Formula	Symmetry	Case	Method	Remark	Result	expt.
Y$_{2}$Pt$_{3}$AlSi$_{4}$	P$\bar{4}$m2	point defect Sc$_\text{Y}$, 1-in-8 replacement	HLE17	-	density of states within about 0.4 eV of the Fermi level 0.300 states/eV per atom	-
CaAg2AlS4	I-42m	neutral Al vacancy, 32-atom cell	r2SCAN	-	mean outward shift of the defect site's first shell of neighbours 0.097 Å; largest shift of a host atom 0.188 Å	-
BaMo$_{2}$F$_{8}$	Immm	point defect Cu$_\text{i}$ (q = 0), 33-atom host supercell, chemical potentials taken from the elemental phases	PBEsol	not the ground state	formation energy 3.54 eV	-
Ti$_{3}$FeRu$_{5}$Si$_{3}$	Imm2	-	r2SCAN	-	shear modulus (Hill average) 148.9 GPa; Young's modulus (Hill average) 375.5 GPa; energy of mixing from TiFe2Si and TiRu2Si in the Fm-3m structure 18.61 meV/atom; Poisson's ratio (Hill average) 0.261; longitudinal speed of sound in a polycrystal 7.387 km/s; transverse speed of sound in a polycrystal 4.202 km/s	-
MgAgLa4HgSn	Pmmm	-	PBEsol	-	bulk modulus 49 GPa	-
Hf$_{4}$Ta$_{3}$NbN$_{4}$	I4mm	-	r²SCAN+SOC	-	formation energy -1.23 eV/atom	-
CsRb$_{2}$Au$_{3}$SbAs	R3m	-	r2SCAN	-	formation energy -0.60 eV/atom	-
Hf$_{5}$Fe$_{4}$Pd	P4/mmm	(110) slab, t$_{film}$ = 8.7 Å	r2SCAN	-	work function 4.32 eV	-
Zn3S2Se	P21	-	HSE06	-	theoretical widest gap near the Fermi level 2.865 eV; theoretical gap between filled and empty levels 2.865 eV	-
Pd2Au6Al	C2/m	(100) surface, 14.1 Å film	vdW-DF3-opt2	-	work function 5.30 eV	-
LiCl2	P-1	Mg substituting for Li, 1 in 8	PBEsol	-	substitution energy -0.59 eV	-
Th2S3-type Ti$_{2}$O$_{3}$	Pnma	-	evGW0@r²SCAN	-	theoretical widest gap near the Fermi level 1.696 eV; theoretical gap between filled and empty levels 0.781 eV	Ti2O3 (corundum, R-3c): band gap = 0.2 eV (optical conductivity)